formula; symmetry; system; experiment; method; remark; theoretical band gap [eV]
Bi2Ca2Sr2S; I4/mmm, tetragonal; -; -; HSE; -; 1.19
HfSnO3; R3m, rhombohedral; -4.5% biaxial strain in the (0001) plane; -; mBEEF; -; 3.21
ordered K0.5Na0.5ICl2; P-1, triclinic; -; -; LDA; -; 1.72
La2Br4ICl; Amm2; -; -; HSE; -; 3.43
Hf3Cu; P4/mmm; -; -; HSE; -; 0.00
CdPb5S5Se; P3m1, trigonal; +2% uniaxial strain along [0001]; -; HSE; -; 0.95
ordered AlP0.6As0.2Sb0.2; R3m, rhombohedral; on the lattice of Ga5P3AsSb; -; r2SCAN+rVV10; -; 0.28
ZnSnP2; P-4m2; -; ZnSnP2 (chalcopyrite, I-42d): band gap 1.45 eV; DD-RSH-CAM; -; 1.22
PdPt; P63/mmc, hexagonal; -; -; HSE; -; 0.00
Pb4O2SBr2; C2/m, monoclinic; -; -; HISS; -; 2.71
Zn5V; Cmmm, orthorhombic; -; -; HSE; -; 0.00
ordered Ga0.25Al0.75As0.25Sb0.75; R3m, rhombohedral; -1.5% uniaxial strain along [1-100]; -; LDA; doubtful: the gap is so narrow that the bands may be crossed or inverted; 0.13
CdCa2O3; P-3m1, trigonal; on the lattice of Ca2MgO3; -; LDA; -; 3.05
TiAg3NaS4; P-43m, cubic; -; -; LDA; -; 1.36
ZrMgO3; Imma, orthorhombic; -; -; GGA-PBEsol; -; 3.16
PdSeO3; P21/m; -; PdSeO3 (P21/m): optical gap 2.71 eV (nanostructure, 2 layers, UV-vis absorption); r2SCAN+rVV10; -; 1.38
Au2IrZn3; P4/mmm, tetragonal; -; -; GGA-PBEsol; -; 0.00
ordered In0.375Ga0.375Al0.25As; R3m, rhombohedral; on the lattice of In3Ga3Al2Sb8; -; HSE; -; 0.00
PbNa2I4; Cmmm, orthorhombic; +2.4% biaxial strain in the (001) plane; -; PBEsol+D3(BJ); -; 2.86
InHgF5; Cmcm, orthorhombic; -; -; MGGAC; -; 2.98
VZrB4; P6/mmm, hexagonal; on the lattice of TaVB4; -; HSEsol+SOC; -; 0.00
Sc3ZrCu2; P4/mmm; -; -; vdW-DF3-opt2; -; 0.00
PH4Br; P4/nmm, tetragonal; +4.5% shear strain between [100] and [001]; -; DD-r2SCANH; -; 6.53
AlPtSi; F-43m, cubic; -; -; LDA; -; 0.00